Simulation summary

zircon-type ZrSiO4, rhodium replacing silicon (Rh_Si), x_Rh = 12.5% by HSE06 -> calculated widest DOS gap near the Fermi level EF 2.520 eV, calculated energy separation between the highest filled and lowest empty states 2.520 eV, total spin magnetic moment of the cell 1 μ_B, largest local spin magnetic moment μ_spin 0.511 μ_B [experiment: undoped ZrSiO4 (I41/amd): band gap 7.1 eV (estimate from synchrotron-excited luminescence spectra)]
Zn6Se5Te [Cm, #8], neutral selenium vacancy (V_Se) (site 1 of 5), 36-atom host supercell by HSE06 -> calculated widest DOS gap near the Fermi level EF 2.200 eV, calculated energy separation between the highest filled and lowest empty states 2.200 eV
MnHgTe2 (11-20) [R-3m, #166], 3.8 Å thick by PBEsol -> magnetization M 1.25 μB per atom
Sr2CuSi [R3m, #160], neutral strontium vacancy (V_Sr) (site 2 of 2), 28 atoms per supercell, pure elements as reference by r2SCAN -> formation energy 2.26 eV
TaIr2Cu [I4/mmm], neutral Ta-on-Cu antisite, 32-atom cell by r2SCAN -> density of states N(E) averaged over approximately EF ± 0.4 eV 0.428 states/eV per atom
SrNa2SeS [C2/m, #12] by SevenNet-0 (machine-learned potential) -> shear modulus (VRH average) 17.35 GPa, Hill-averaged Young's modulus 44.00 GPa, highest Γ-point phonon frequency of the simulation cell 215.2 1/cm, enthalpy of mixing ΔH_mix from the P-3m1 end members SrNa2S2 and SrNa2Se2 5.413 meV atom⁻¹, Poisson's ratio from the Hill-averaged bulk and shear moduli 0.268, isotropic aggregate VP 4.245 km/s
Mo9NiSi6 [C2, #5] by r2SCAN -> cell length a 10.72 angstrom, unit-cell parameter b 9.540 angstrom, lattice parameter c 4.897 angstrom
W2MoN3 (11-20) [P-6m2, #187], 7.1 Å thick by PET-MAD-S 1.6 (machine-learned potential) -> surface energy γ 2.07 J/m2
W5Mo (110) [C2/m, #12], 6.0 Å thick by HSE06 (remark: doubtful: it includes the strain energy of another functional's geometry) -> surface energy γ 4.26 J/m2
YScCTe [P63mc, #186], neutral carbon self-interstitial (C_i), 32 atoms per supercell, pure elements as reference by PET-OMat-S (machine-learned potential) -> formation energy 0.38 eV
Ca2LaAgF8 [I4/mmm, #139], neutral calcium vacancy (V_Ca), 24-atom host supercell by PBEsol -> total spin magnetic moment of the cell 2 μ_B, largest local spin magnetic moment μ_spin 0.554 μ_B
BaZrP2 [C2/m] by vdW-DF3-opt1 -> volume per atom 24.3 Å^3/atom